Task: estimate the HSEsol result for AgBiSe4Sn2 in P2/m.
Answer: formation energy -0.34 eV/atom

Task: estimate the r²SCAN+rVV10 result for Br5K2Pd in P4/mmm.
Answer: volume 32.7 Å³/atom

Task: estimate the HSE06 result for zinc blende AlP.
Answer: volume 20.6 Å³/atom

Task: estimate the r²SCAN+D4 result for CuSi2O5 in Cmc21.
Answer: calculated least direct gap 1.82 eV

Q: What does r²SCAN+rVV10 give for Be4N4NaY in I4/mcm?
A: The shear modulus is 48 GPa and the Young's modulus is 125 GPa.

Task: estimate the LDA result for GaLaZn in Pnma.
Answer: formation energy -0.56 eV/atom

Q: What does r²SCAN+rVV10 give for AgAu2I3 in Cmc21?
A: The shear modulus is 4 GPa and the Young's modulus is 12 GPa.

Task: estimate the r²SCANh result for Li2BaGeS4 in I-42m.
Answer: volume 22.5 Å³/atom

Task: estimate the r²SCAN+rVV10 result for AgBI4 in I222.
Answer: volume 35.4 Å³/atom

Q: What does PBEsol give for AlCoFeTi in F-43m?
A: The density is 6.66 g/cm³.

Q: What does r²SCAN+U give for Br2Mn in Pnnm?
A: The net magnetic moment is 0.00 μB/atom.

As measured, CsI3Sn (Pnma) has a volume of 43.59 Å³/atom (300 K, diffraction).
Task: estimate the r²SCAN+rVV10 result for CsI3Sn in Pnma.
Answer: volume 45.5 Å³/atom

Task: estimate the G0W0@r²SCAN, before the exciton result for ZrNCl in R-3m.
Answer: calculated band gap by G0W0, before the exciton 2.95 eV

Task: estimate the r²SCAN+rVV10 result for hexagonal Sb2Te in P-3m1.
Answer: density 6.46 g/cm³, energy above competing phases 5 meV/atom, cohesive energy 2.77 eV/atom and states at Fermi level 0.05 per eV per atom

Q: What does HSE06 give for Bi2F2HfO4 in I4/mmm?
A: The formation energy is -2.35 eV/atom.

Q: What does PBEsol give for CeB6 in Pm-3m?
A: The log10 of the Kondo temperature in K is 1.3, the share of the time for which Ce's 4f shell is empty, in the Kondo model is 1 % and the mean strength of the 4f shell's mixing over the 3 eV below the Fermi level is 88 meV.